Computed values

Task: estimate the PBE+D3(BJ) result for a 2D sheet of Bi1 S3 Sb1 [Cm] (2 layers).
Answer: theoretical E_g (direct) 0.797 eV

Task: estimate the DFT-LDA result for the (110) surface of CuInTe2 [I-42d] (6.5 Å film).
Answer: theoretical E_g (direct) 0.639 eV
As measured, bulk CuInTe2 (I-42d) has a band gap of 0.95 eV.

Q: What does HSE06@PBE give for Cd1 Hg1 Te3 Zn1 [Imm2]?
A: The theoretical E_g (direct) is 0.963 eV.

Task: estimate the HSE06@PBE result for a 2D sheet of C1 Ge1 [P6₃/mmc] (1 layer).
Answer: theoretical E_g (direct) 2.842 eV

Task: estimate the DFT (PBEsol) result for BeZn2S3 [P3m1].
Answer: theoretical E_g (direct) 2.736 eV

Task: estimate the PBE0+D3(BJ) result for O3 Sn1 Zn1 [C2/m].
Answer: theoretical E_g (direct) 3.964 eV
Experiment gives O3 Sn1 Zn1 (R-3) an optical gap of 3.7 eV (at an unstated temperature, by optical absorption).

Q: What does DFT-LDA give for a (110) slab of orthorhombic tridymite (SiO₂) [C222₁] (8.7 Å film)?
A: The theoretical E_g (direct) is 5.329 eV.
In the lab, bulk SiO2 (P42/mnm) shows an optical gap of 8.75 eV (single crystal, 290 K, optical absorption threshold).

Q: What does DFT-LDA give for Al3 As1 Bi3 In1(010) surface [Cm] (11.1 Å film)?
A: The theoretical E_g (direct) is 0.692 eV.

Q: What does PW91 give for zincblende GaN?
A: The theoretical E_g (direct) is 1.654 eV.
When it is measured, the band gap is 3.23 eV (β, 300 K, direct).

Task: estimate the PW91 result for As1 Cd2 Cl1(112̄0) surface [P3m1] (9.0 Å film).
Answer: theoretical E_g (direct) 0.761 eV

Task: estimate the DFT (PBE) result for Ag1 As2 Cu1 S2(100) surface [Pmn2₁] (7.8 Å film) (remark: doubtful: the gap is so narrow that the bands may be crossed or inverted).
Answer: theoretical E_g (direct) 0.101 eV

Q: What does DFT (PBEsol) give for Mg1 O3 Si1(100) surface [C2/m] (15.5 Å film)?
A: The theoretical E_g (direct) is 3.294 eV.
As measured, bulk Mg1 O3 Si1 (enstatite, Pbca) has a band gap of 8.8 eV (300 K, normal-incidence specular reflectance).

Task: estimate the hybrid DFT (HSE06) result for TiO₂(B) [C2/m].
Answer: theoretical E_g (direct) 4.420 eV
When TiO2 (anatase, I41/amd) is measured, the smallest direct gap is 3.98 eV (experiment quoted from earlier work).

Task: estimate the HSE06@PBE result for the (11-20) surface of AgHF2 [R-3m] (3.7 Å film).
Answer: theoretical E_g (direct) 4.520 eV

Task: estimate the PBE0@PBE result for the (100) surface of In2GaN3 [Cmc21] (10.4 Å film).
Answer: theoretical E_g (direct) 1.927 eV

Task: estimate the HSE06@PBE result for Bi2 Mg2 Sr1(112̄0) surface [P3̄m1] (9.7 Å film).
Answer: theoretical E_g (direct) 1.173 eV